Relaxed structures from a DFT study of interstitial Ta in Si (Fd-3m)

They can include metastable forms and reference structures, such as a clean host or a free molecule. Learned potentials proposed many of the starting structures, and made any amorphous part.

A periodic cell (Si54Ta, charge +3, net moment 2 μB), relaxed in DD-RSH-CAM:
55
Lattice="8.1665 -8.1665 0 8.1665 0 8.1665 0 -8.1665 8.1665" pbc="T T T"
Si 7.469 -6.123 2.048
Si 4.765 -3.419 2.047
Si 1.988 -0.731 1.999
Si 6.119 -7.48 3.406
Si 3.409 -4.77 3.405
Si 8.847 -10.208 3.45
Si 7.47 -8.837 4.757
Si 4.764 -6.125 4.752
Si 10.129 -6.111 4.776
Si 2.053 -3.418 4.757
Si 7.475 -3.414 4.76
Si 4.776 -0.761 4.772
Si 3.411 -7.478 6.116
Si 8.83 -7.512 6.15
Si 6.117 -4.772 6.114
Si 8.858 -12.908 6.151
Si 6.146 -10.199 6.151
Si 11.544 -10.225 6.151
Si 7.495 -11.561 7.49
Si 10.201 -8.854 7.487
Si 4.762 -8.832 7.466
Si 2.058 -6.126 7.466
Si 7.467 -6.124 7.467
Si 12.926 -6.128 7.512
Si 4.766 -3.421 7.467
Si 10.137 -3.329 7.593
Si 7.557 -0.749 7.592
Si 6.136 -12.918 8.838
Si 11.543 -12.907 8.839
Si 6.148 -7.513 8.839
Si 11.553 -7.503 8.847
Si 8.862 -15.598 8.86
Si 3.456 -10.192 8.862
Si 8.849 -10.206 8.852
Si 14.239 -10.224 8.858
Si 8.832 -4.818 8.857
Si 4.764 -6.124 10.117
Si 10.2 -11.563 10.199
Si 7.492 -8.856 10.199
Si 12.932 -8.835 10.216
Si 10.222 -6.124 10.216
Si 7.544 -3.348 10.158
Si 11.524 -15.703 11.479
Si 14.344 -12.877 11.478
Si 6.146 -10.219 11.55
Si 8.838 -12.909 11.551
Si 11.543 -10.198 11.55
Si 8.857 -7.514 11.55
Si 12.92 -11.495 12.934
Si 10.22 -8.837 12.931
Si 7.562 -6.138 12.935
Ta 12.928 -14.293 12.97
Si 14.42 -15.779 14.316
Si 11.445 -12.798 14.318
Si 8.846 -10.209 14.252

A periodic cell (Si54Ta, charge +1, net moment 2 μB), relaxed in DD-RSH-CAM:
55
Lattice="8.1665 -8.1665 0 8.1665 0 8.1665 0 -8.1665 8.1665" pbc="T T T"
Si 7.479 -6.116 2.048
Si 4.772 -3.409 2.049
Si 1.982 -0.738 1.998
Si 6.12 -7.481 3.408
Si 3.407 -4.769 3.408
Si 8.841 -10.216 3.455
Si 7.476 -3.411 4.749
Si 7.476 -8.833 4.772
Si 4.762 -6.126 4.762
Si 10.184 -6.115 4.762
Si 2.057 -3.413 4.773
Si 4.773 -0.701 4.764
Si 8.842 -12.921 6.139
Si 6.134 -10.211 6.141
Si 11.565 -10.196 6.138
Si 3.402 -7.486 6.123
Si 8.858 -7.491 6.136
Si 6.122 -4.767 6.122
Si 7.486 -11.569 7.488
Si 4.77 -8.841 7.469
Si 10.207 -8.848 7.491
Si 2.049 -6.116 7.469
Si 7.478 -6.135 7.467
Si 12.932 -6.129 7.508
Si 4.755 -3.41 7.466
Si 10.139 -3.354 7.557
Si 7.54 -0.755 7.558
Si 6.128 -12.925 8.847
Si 11.554 -12.918 8.839
Si 6.137 -7.504 8.839
Si 11.565 -7.494 8.848
Si 8.851 -15.614 8.852
Si 3.44 -10.205 8.853
Si 8.845 -10.21 8.851
Si 14.248 -10.228 8.865
Si 8.829 -4.81 8.865
Si 4.757 -6.134 10.118
Si 10.206 -11.565 10.195
Si 7.489 -8.851 10.195
Si 12.923 -8.838 10.214
Si 10.218 -6.135 10.214
Si 7.521 -3.371 10.184
Si 11.52 -15.703 11.449
Si 14.321 -12.891 11.5
Si 8.854 -12.917 11.563
Si 6.135 -10.2 11.564
Si 11.551 -10.205 11.555
Si 8.846 -7.505 11.556
Ta 12.932 -14.289 12.925
Si 12.907 -11.498 12.93
Si 10.213 -8.841 12.917
Si 7.549 -6.152 12.934
Si 8.846 -10.213 14.254
Si 14.406 -15.728 14.365
Si 11.502 -12.812 14.359

A periodic cell (Si54Ta, charge -1, net moment 2 μB), relaxed in DD-RSH-CAM:
55
Lattice="8.1665 -8.1665 0 8.1665 0 8.1665 0 -8.1665 8.1665" pbc="T T T"
Si 7.473 -6.112 2.03
Si 4.775 -3.414 2.031
Si 2.014 -0.702 2.016
Si 8.844 -10.211 3.428
Si 6.125 -7.486 3.402
Si 3.402 -4.764 3.402
Si 7.487 -3.404 4.744
Si 7.477 -8.842 4.769
Si 4.763 -6.126 4.754
Si 10.174 -6.086 4.769
Si 2.047 -3.41 4.769
Si 4.797 -0.722 4.766
Si 8.836 -12.932 6.13
Si 6.121 -10.218 6.132
Si 11.571 -10.201 6.129
Si 3.4 -7.488 6.124
Si 8.858 -7.487 6.125
Si 6.126 -4.764 6.122
Si 12.932 -6.119 7.441
Si 7.479 -11.574 7.48
Si 4.77 -8.84 7.477
Si 10.217 -8.841 7.479
Si 2.049 -6.115 7.475
Si 7.478 -6.138 7.474
Si 4.755 -3.411 7.476
Si 10.151 -3.346 7.549
Si 7.54 -0.735 7.547
Si 6.107 -12.943 8.823
Si 8.847 -10.208 8.84
Si 11.588 -7.471 8.822
Si 8.853 -15.618 8.863
Si 11.566 -12.928 8.856
Si 3.432 -10.199 8.868
Si 14.261 -10.219 8.864
Si 6.126 -7.492 8.855
Si 8.836 -4.798 8.862
Si 10.206 -11.564 10.193
Si 7.489 -8.853 10.193
Si 12.919 -8.836 10.198
Si 4.766 -6.124 10.156
Si 10.22 -6.138 10.197
Si 7.508 -3.384 10.18
Si 11.527 -15.706 11.52
Si 14.334 -12.885 11.527
Si 8.852 -12.921 11.562
Si 6.133 -10.208 11.562
Si 11.561 -10.213 11.565
Si 8.841 -7.498 11.563
Ta 12.931 -14.291 12.938
Si 12.901 -11.531 12.938
Si 10.207 -8.848 12.912
Si 7.524 -6.158 12.938
Si 8.844 -10.209 14.276
Si 14.396 -15.763 14.378
Si 11.464 -12.816 14.381

A periodic cell (Si54Ta, charge -1), relaxed in DD-RSH-CAM:
55
Lattice="8.1665 -8.1665 0 8.1665 0 8.1665 0 -8.1665 8.1665" pbc="T T T"
Si 7.485 -6.105 2.048
Si 4.783 -3.404 2.049
Si 2.016 -0.707 2.024
Si 8.843 -10.212 3.436
Si 6.125 -7.486 3.407
Si 3.402 -4.764 3.407
Si 10.181 -6.089 4.739
Si 7.485 -3.402 4.742
Si 4.795 -0.703 4.736
Si 7.481 -8.844 4.781
Si 4.764 -6.125 4.765
Si 2.044 -3.408 4.781
Si 8.83 -12.945 6.131
Si 6.111 -10.226 6.129
Si 11.584 -10.191 6.123
Si 3.398 -7.491 6.125
Si 8.864 -7.471 6.125
Si 6.129 -4.76 6.126
Si 7.482 -11.573 7.48
Si 4.772 -8.846 7.478
Si 10.219 -8.838 7.475
Si 2.043 -6.118 7.478
Si 7.482 -6.136 7.477
Si 12.939 -6.116 7.53
Si 4.752 -3.406 7.477
Si 10.168 -3.367 7.53
Si 7.519 -0.724 7.53
Si 6.128 -12.926 8.848
Si 11.561 -12.927 8.85
Si 8.85 -10.205 8.829
Si 6.129 -7.495 8.85
Si 11.571 -7.484 8.846
Si 8.848 -15.628 8.861
Si 3.43 -10.206 8.862
Si 14.259 -10.217 8.863
Si 8.839 -4.794 8.863
Si 4.763 -6.127 10.145
Si 10.202 -11.56 10.185
Si 7.494 -8.855 10.186
Si 12.912 -8.846 10.216
Si 10.209 -6.144 10.216
Si 7.503 -3.385 10.192
Si 11.523 -15.692 11.494
Si 14.329 -12.901 11.502
Si 8.857 -12.911 11.565
Si 6.141 -10.196 11.567
Si 11.553 -10.222 11.57
Si 8.836 -7.505 11.569
Ta 12.931 -14.291 12.91
Si 12.906 -11.545 12.912
Si 10.208 -8.849 12.912
Si 7.515 -6.154 12.914
Si 8.845 -10.211 14.265
Si 14.355 -15.716 14.376
Si 11.505 -12.865 14.375
